AgLa2Zn3Al4 in P-4m2, No. 115 | PBEsol | elastic stiffness c33: 113.7 GPa | elastic stiffness c44: 60.38 GPa | Poisson's ratio from the Hill-averaged bulk and shear moduli: 0.265 | polycrystalline longitudinal sound velocity: 4.939 km s⁻¹ | polycrystalline shear wave velocity: 2.794 km s⁻¹ | Debye temperature from elastic constants: 342.3 K
Cd2Zn3O5 in I-4m2 | r2SCAN | calculated VBM–CBM gap: 0.5 eV [measured: Cd0.4Zn0.6O (alloy, wurtzite, P63mc): optical gap 2.95 eV (direct, electrodeposited polycrystalline film, optical transmission)]
B1 aluminum nitride, uniaxial strain ∥ [111]: +1.6% | HSE06 | calculated Eg^dir: 6.989 eV [measured: AlN (F-43m): smallest direct gap 5.93 eV (film, spectroscopic ellipsometry)]
CdNbCu4 in F-43m | PBEsol | average volume per atom: 14 Å^3/atom
Pt8NiPd in P4/m, No. 83, -1.6% biaxial strain parallel to (001) | CHGNet 0.3.0 (machine-learned potential) | E(ε) − E(0): 2.311 meV per atom | average in-plane stress (σxx + σyy)/2 (tensile > 0): -1.284 GPa
Nb2Mo in Cmcm, No. 63 | HSE06 | calculated VBM–CBM gap: 0.0 eV
Ti4ZrV3Ge4 in I-42m, No. 121 | PBEsol (remark: doubtful) | mixing enthalpy with respect to P4/nmm TiVGe and P4/nmm TiZrGe: 32.76 meV per atom
BaPt2As in I-42d, No. 122 | PBEsol | average volume per atom: 27 Å^3/atom